KCuPO4·H2O (P2_1/c, monoclinic) | r2SCAN+U | volume per atom 12.0 Å^3/atom; vs lab value: volume 11.99 Å³/atom (diffraction)
Pr2Ga (Pnma, orthorhombic) | r²SCAN | volume per atom 28.9 Å^3/atom; vs lab value: volume 28.10 Å³/atom (diffraction)
NaYO2 (R-3m, rhombohedral) | r²SCAN | volume per atom 13.8 Å^3/atom; vs lab value: NaYO2 (C2/c): volume 13.62 Å³/atom (diffraction)
FeCo3Al2 (P4/mmm, tetragonal) | r²SCAN | volume per atom 11.4 Å^3/atom
EuSnI4 (P2_1, monoclinic) | r²SCAN | volume per atom 42.3 Å^3/atom
Sc2SiTe (R-3m, rhombohedral) | r²SCAN | volume per atom 23.2 Å^3/atom
rhombohedral Fe-I boracite (Fe3B7O13I) | r2SCAN+U | volume per atom 9.6 Å^3/atom; vs lab value: Fe3B7O13I (F-43c): volume 9.52 Å³/atom (diffraction)
Ti2In2N (R-3m) | r²SCAN | volume per atom 16.5 Å^3/atom
V8Ga (I4/mmm) | r²SCAN | volume per atom 13.6 Å^3/atom
enargite-type Cu3PSe4 | r²SCAN | volume per atom 20.4 Å^3/atom; vs lab value: volume 20.45 Å³/atom (diffraction)
CaNb2O6 (Pbcn) | HSE06 | volume per atom 12.6 Å^3/atom; vs lab value: volume 12.41 Å³/atom (diffraction)
LiBeAs (P4/nmm, tetragonal) | r2SCAN+rVV10 | volume per atom 14.3 Å^3/atom; vs lab value: volume 14.57 Å³/atom (diffraction)
EuAl (Pmmn, orthorhombic) | r²SCAN | volume per atom 26.7 Å^3/atom
RhPdSn (Pnma) | r²SCAN | volume per atom 16.2 Å^3/atom
ZrSnTe4 (P2/m) | r²SCAN | volume per atom 34.0 Å^3/atom
wollastonite-1A (CaSiO3) | r²SCAN | volume per atom 13.2 Å^3/atom; vs lab value: volume 12.56 Å³/atom (diffraction)